C$_{5}$H$_{9}$Br$_{4}$Hg$_{2}$NO$_{2}$ in P1, on the lattice of C5H9Cl4Hg2NO2; LDA; hole mass (harmonic mean over directions) 1.380 m_e
H$_{8}$Co$_{3}$P$_{2}$O$_{12}$ in P2$_{1}$/c; HSE06; magnetic moment 0.36 μB/atom
MgTiZnGa in Pmmm; PBEsol+DMFT; largest lasting moment of a d shell in the paramagnet 0.286 μB; largest instantaneous moment of a d shell 1.743 μB; mass enhancement of the quasiparticles 1.277
Mg$_{2}$AgAu$_{3}$Zn$_{10}$ in Cm; r2SCAN; density 9.108 g/cm³; mean distance to the nearest neighbour 2.639 Å; lattice constant a 10.40 Å; lattice constant b 8.599 Å; lattice constant c 5.949 Å; β of the conventional cell 106.2 °
Ge$_{2}$Bi$_{2}$Te$_{5}$ in Cm; MACE-MPA-0 (machine-learned potential); lowest optical phonon at the zone centre (negative if imaginary) -84.74 cm⁻¹
barium monoselenide (BaSe) in P6$_{3}$/mmc; TPSSh; calculated band gap 3.09 eV [lab value: BaSe (Fm-3m): band gap = 3.58 eV]
CaTiH$_{5}$ in Imma; PBEsol; volume 10.8 Å³/atom
Y$_{3}$IrCuNiAl$_{3}$ in P$\bar{6}$; MS-B86bl; density of states within about 0.4 eV of the Fermi level 0.765 states/eV per atom